DFT results

In experiments on the (110) surface of CdTe (F-43m), the ionisation energy is 5.8 eV ((110) face). DFT-LDA gives a (1 1 0)-oriented CdTe surface (7.0 Å thin film) an ionization energy of 5.47 eV.
PET-OMat-S+D3(BJ) (machine-learned potential) predicts that a free-standing 2D crystal of BiSbSeTe₂ (R3m) (1 monolayer) has a cleavage energy of 0.39 J/m2.